1. Al2MnO4 spinel: optB88-vdW elastic tensor component C33 263 GPa, elastic tensor component C44 93.9 GPa, elastic tensor component C66 93.9 GPa [experiment: C44 = 124.9 GPa (single crystal, Brillouin scattering)]
2. Mg10Si3O14(OH)4 [Pnn2]: revTPSS elastic tensor component C33 275 GPa, elastic tensor component C44 87.2 GPa, elastic tensor component C66 87.3 GPa
3. LaP12Ru4 [Im-3]: vdW-DF3-opt2 elastic tensor component C33 303 GPa, elastic tensor component C44 104 GPa, elastic tensor component C66 104 GPa
4. B6Ca [Pm-3m]: SCAN elastic tensor component C33 462 GPa, elastic tensor component C44 46.6 GPa, elastic tensor component C66 46.6 GPa
5. rock-salt YS [Fm-3m]: MS2 elastic tensor component C33 250 GPa, elastic tensor component C44 24.1 GPa, elastic tensor component C66 24.1 GPa [experiment: C44 = 30 GPa]
6. gillespite (BaFeO10Si4): r2SCAN0 elastic tensor component C33 97.5 GPa, elastic tensor component C44 19.9 GPa, elastic tensor component C66 50.3 GPa
7. Ni3Si [Pm-3m]: r2SCAN+D3 elastic tensor component C33 364 GPa, elastic tensor component C44 160 GPa, elastic tensor component C66 160 GPa
8. wurtzite GaN: HSEsol elastic tensor component C33 420 GPa, elastic tensor component C44 102 GPa, elastic tensor component C66 120 GPa [experiment: C33 = 398 GPa (single crystal, 300 K), C44 = 101 GPa (wurtzite), C66 = 123 GPa (give or take 10)]
9. orthorhombic CsPbBr3 [Pnma]: BEEF-vdW elastic tensor component C33 19.4 GPa, elastic tensor component C44 5.5 GPa, elastic tensor component C66 6.3 GPa
10. Ba4O10Ru3 [Cmce]: revPBE+D3 elastic tensor component C33 148 GPa, elastic tensor component C44 46.8 GPa, elastic tensor component C66 38.9 GPa
11. YAlO3 [Pnma]: RPBE elastic tensor component C33 336 GPa, elastic tensor component C44 123 GPa, elastic tensor component C66 146 GPa
12. half-Heusler CoSbTi [F-43m]: BEEF-vdW elastic tensor component C33 252 GPa, elastic tensor component C44 67.3 GPa, elastic tensor component C66 67.3 GPa
13. RhAs3 [Im-3]: AM05 elastic tensor component C33 245 GPa, elastic tensor component C44 74.8 GPa, elastic tensor component C66 74.8 GPa
14. γ′-AlNi3 [Pm-3m]: r2SCANh elastic tensor component C33 272 GPa, elastic tensor component C44 157 GPa, elastic tensor component C66 157 GPa [experiment: C44 = 125 GPa (quoted from Yoo)]
15. rock-salt NbC [Fm-3m]: revTPSS elastic tensor component C33 710 GPa, elastic tensor component C44 171 GPa, elastic tensor component C66 171 GPa [experiment: C44 = 150 GPa (rock salt, single crystal)]
16. ceria (CeO2) [Fm-3m]: rev-vdW-DF2 elastic tensor component C33 339 GPa, elastic tensor component C44 56.1 GPa, elastic tensor component C66 56.1 GPa [experiment: C44 = 60 GPa (fluorite, single crystal, 298 K)]
17. B6Eu [Pm-3m]: HSEsol elastic tensor component C33 459 GPa, elastic tensor component C44 73.5 GPa, elastic tensor component C66 73.5 GPa [experiment: C44 = 60 GPa (single crystal, 200 K, ultrasonic)]
18. buetschliite (C2CaK2O6): revTPSS elastic tensor component C33 43.3 GPa, elastic tensor component C44 13.8 GPa, elastic tensor component C66 40.0 GPa
19. Cs2O12TeW3 [P6_3]: r2SCAN+rVV10 elastic tensor component C33 59.3 GPa, elastic tensor component C44 24.3 GPa, elastic tensor component C66 51.3 GPa
20. Re2C [P63/mmc]: revTPSS elastic tensor component C33 1001 GPa, elastic tensor component C44 278 GPa, elastic tensor component C66 266 GPa
21. β-BFe: B3LYP elastic tensor component C33 254 GPa, elastic tensor component C44 114 GPa, elastic tensor component C66 108 GPa
22. CsCl-type LaAg [Pm-3m]: vdW-DF2 elastic tensor component C33 58.2 GPa, elastic tensor component C44 17.4 GPa, elastic tensor component C66 17.4 GPa [experiment: C44 = 20.9 GPa (270 K, elastic constant measurement)]
23. filled skutterudite Fe4P12Pr: BEEF-vdW elastic tensor component C33 313 GPa, elastic tensor component C44 114 GPa, elastic tensor component C66 114 GPa
24. diaspore (AlO(OH)) [Pnma]: optB86b-vdW elastic tensor component C33 263 GPa, elastic tensor component C44 93.4 GPa, elastic tensor component C66 126 GPa
25. rocksalt FK: LDA elastic tensor component C33 96.3 GPa, elastic tensor component C44 13.6 GPa, elastic tensor component C66 13.6 GPa [experiment: C44 = 12.3 GPa (at room temperature, on a single crystal)]
26. rocksalt FRb [Fm-3m]: vdW-DF3-opt2 elastic tensor component C33 68.4 GPa, elastic tensor component C44 9.8 GPa, elastic tensor component C66 9.8 GPa [experiment: C44 = 9.5 GPa (rock-salt)]
27. bertrandite Be4H2O9Si2: HSE06+D3 elastic tensor component C33 240 GPa, elastic tensor component C44 98.6 GPa, elastic tensor component C66 66.2 GPa
28. alpha-BW: MS2 elastic tensor component C33 623 GPa, elastic tensor component C44 232 GPa, elastic tensor component C66 270 GPa
29. γ-CuI [F-43m]: vdW-DF3-opt2 elastic tensor component C33 54.6 GPa, elastic tensor component C44 20.9 GPa, elastic tensor component C66 20.9 GPa [experiment: C44 = 18.2 GPa (sphalerite)]
30. L12 AuCu3 [Pm-3m]: vdW-DF-cx elastic tensor component C33 204 GPa, elastic tensor component C44 76.9 GPa, elastic tensor component C66 76.9 GPa [experiment: C44 = 66.3 GPa (single crystal)]
31. Nb4AlC3 [P63/mmc]: optB86b-vdW elastic tensor component C33 351 GPa, elastic tensor component C44 164 GPa, elastic tensor component C66 152 GPa
32. AuIn2 [Fm-3m]: revPBE elastic tensor component C33 69.0 GPa, elastic tensor component C44 18.1 GPa, elastic tensor component C66 18.1 GPa